PBE+D3(BJ) gives Mo₂S₃Te (space group P-6m2) (ε_biax = -2% in the (0001) plane) a cell volume per atom of 18.2 A^3/atom.

PET-OMat-S (machine-learned potential) predicts that barium titanium sulfide (space group P6₃/mmc) has a cell volume per atom of 23.4 A^3/atom. Experimentally, it has a volume of 22.92 Å³/atom (diffraction).

PET-OMat-S (machine-learned potential) gives dimanganese arsenide (space group P4/nmm) a cell volume per atom of 13.9 A^3/atom. As measured, it has a volume of 14.86 Å³/atom (diffraction).

PET-OMat-S (machine-learned potential) gives SnZnCu₂SSe₃ (space group Cm) a cell volume per atom of 22.9 A^3/atom.

rVV10 gives PbSiP₂ (space group R3m) a cell volume per atom of 26.7 A^3/atom.

PET-OMat-S+D3(BJ) (machine-learned potential) predicts that Al₅AgS₈ (space group F-43m) has a cell volume per atom of 18.2 A^3/atom.

MACE-MPA-0 (machine-learned potential) gives AlBi₂LaO₆ (space group R3) a cell volume per atom of 14.8 A^3/atom.

DFT (PBEsol) gives FeTi₄S₈ (space group C2/m) (under 5 GPa pressure) a cell volume per atom of 15.2 A^3/atom. Experimentally, FeTi4S8 (C2/m) at ambient pressure has a volume of 17.82 Å³/atom (diffraction).

DFT (PBEsol) gives In3GaPAs3 (space group R3m) a cell volume per atom of 26.1 A^3/atom.

DFT (PBEsol) predicts that MgZn5O6 (space group P3m1) (-1% biaxial strain in the (0001) plane) has a cell volume per atom of 11.7 A^3/atom.

SevenNet-0 (machine-learned potential) predicts that SnGe₂Se₃ (space group Cm) (ε_biax = -0.8% in the (001) plane) has a cell volume per atom of 26.1 A^3/atom.

SevenNet-0 (machine-learned potential) predicts that Ge₂InSbTe₅ (space group Cm) (ε_biax = +1.5% in the (100) plane) has a cell volume per atom of 33.1 A^3/atom.

PET-OMAD-S (machine-learned potential) predicts that alpha-silicon nitride has a cell volume per atom of 10.5 A^3/atom. When it is measured, the volume is 10.49 Å³/atom (diffraction).

PET-OMat-S (machine-learned potential) gives HfCo2 (space group Fd-3m) a cell volume per atom of 13.5 A^3/atom. In the lab, HfCo2 (Fd-3m) shows a volume of 13.68 Å³/atom (diffraction).

DFT (PBE) predicts that O3-RhNaO₂ (ε_biax = +1.5% in the (0001) plane) has a cell volume per atom of 11.4 A^3/atom. In experiments on unstrained RhNaO2 (R-3m), the volume is 10.75 Å³/atom (diffraction).

DFT (PBE) predicts that ZnCdTe₂ (space group Pmn2₁) (ε_biax = -1% in the (001) plane) has a cell volume per atom of 32.3 A^3/atom.